As measured, Ga2AlN3 (alloy, P63mc) has a band gap of 4.09 eV (film, photoluminescence peak).
Q: What does r2SCAN give for Ga2AlN3 in No. 156 (+2.4% uniaxial strain along [0001], other dimensions held)?
A: The calculated band gap is 2.7 eV.

Task: estimate the LAK result for Ru3Ir in No. 25 (-0.75% biaxial strain in the (010) plane).
Answer: density of states within about 0.2 eV of the Fermi level 0.777 states/eV per atom and mean Fermi velocity 6.096 10⁵ m/s